Computed values

Mg₅S₄Te (I-4m2) by GGA-PBEsol => total (electronic + ionic) dielectric constant 7
Rh4Cu (I4/m) by DFT-LDA => mean density of states in a window of roughly ±0.4 eV centred on EF 1.227 states/eV per atom
Sn₄SSe₃ (R-3m), -2.4% uniaxial strain along [1-100] by GGA-PBEsol => volume 25 Å³/atom
Ta₂O₅ (Pmmn), +3% uniaxial strain along [010] by GGA-PBEsol => volume 14 Å³/atom; vs experiment: unstrained Ta2O5 (Pmmm): volume = 12.73 Å³/atom (diffraction)
Y2In2SeS5 (Cm) by r²SCAN+D3(BJ)-ATM => hole conductivity effective mass (directional harmonic mean) 0.833 m_0, excess enthalpy over a mechanical mixture of P3m1 YInSe₃ and P3m1 YInS₃ 15.67 meV/atom
TiPS (P4/nmm) by SG4 => volume 14 Å³/atom
TlLi₂PO₄ (I-42m), -1% uniaxial strain along [100] by HSE (remark: without LO-TO splitting) => highest optical phonon frequency at Γ 1001 cm-1
AlV₂O (P6₃/mmc) by WC => calculated E_gap 0.0 eV
TlCu₄Ca (F-43m) by mBEEF => formation energy from the elements -0.1 eV atom⁻¹
V₂SrO₆ (C2/m) by GGA-PBEsol => average distance from the Sr site to its 6 nearest neighbors 2.462 Å
ZrPt2Zn (P4/mmm) by DFT-LDA => mean density of states in a window of roughly ±0.2 eV centred on EF 0.724 states/eV per atom, average vF 3.754 10⁵ m/s
NaRbBi2S4 (C2) by r²SCAN => hole conductivity effective mass (directional harmonic mean) 1.266 m_0